PBEsol run on hexagonal TiNiGe in P-6m2, No. 187, on the lattice of TiIrGe finished: lowest optical phonon at the zone centre (negative if imaginary) = 119.8 cm⁻¹
PBEsol run on tetragonal MgMo₂Si₂ in P4/mbm, No. 127 finished: elastic constant C33 = 348.3 GPa, elastic constant C44 = 124.6 GPa, Poisson's ratio (Hill average) = 0.242, longitudinal speed of sound in a polycrystal = 7.305 km/s, transverse speed of sound in a polycrystal = 4.262 km/s, elastic Debye temperature = 578.8 K
r²SCAN run on In2Te in P-3m1 finished: lattice constant a = 4.457 Å, lattice constant c = 5.470 Å, density = 6.303 g/cm³, mean distance to the nearest neighbour = 3.134 Å; vs expt.: In2Te (phase not stated): density 6.47 g/cm³
PBEsol run on WPtCu in P4/nmm finished: lowest optical phonon at the zone centre (negative if imaginary) = 53.42 cm⁻¹, resistivity from phonons at 300 K (in the basal plane) = 8.708 μΩ cm, resistivity from phonons at 300 K (along c) = 20.35 μΩ cm, electron-phonon coupling constant λ = 0.258, electrons' mean free path at 300 K = 13.84 nm
PBEsol run on orthorhombic Co₄GaSn₃ in Pmmm, No. 47 finished: net moment = 0.3 μB/atom
LDA run on tetragonal Rb₂NiBr₅ in I4mm, No. 107 finished: net moment = 0.1 μB/atom
SevenNet-l3i5+D3(BJ) (machine-learned potential) run on trigonal Ca₂OsO₆ in P-3, No. 147 finished: bulk modulus = 74 GPa
r2SCAN+D3(BJ) run on triclinic PdSe₂Br₂Cl₄ in P-1, No. 2, at 6 GPa (remark: doubtful: the cells may differ in a second way, such as a distortion that only some of them made, so their differences needn't come from the stated change) finished: lattice constant a = 3.747 Å, lattice constant b = 7.064 Å, lattice constant c = 8.065 Å, mean distance to the nearest neighbour = 2.240 Å, shortest distance from Cl to its first shell of neighbours = 2.145 Å, longest distance from Cl to its first shell of neighbours = 2.308 Å
PBEsol run on hexagonal MgHf₂C in P6₃/mmc, No. 194 finished: calculated band gap = 0.0 eV
HSE12+SOC run on B19 WIr finished: volume = 15 Å³/atom; vs expt.: volume 14.78 Å³/atom (diffraction)
r²SCAN run on MgHg6Se5Te2 in R3m finished: lattice constant a = 4.442 Å, lattice constant c = 75.85 Å, density = 7.217 g/cm³, mean distance to the nearest neighbour = 2.689 Å, shortest distance from Mg to its first shell of neighbours = 2.567 Å, longest distance from Mg to its first shell of neighbours = 2.754 Å
HSE06+D3(BJ) run on orthorhombic Sb₂S₃ in Pmn2₁, No. 31 finished: calculated band gap = 2.1 eV; vs expt.: Sb2S3 (stibnite, Pnma): band gap 1.72 eV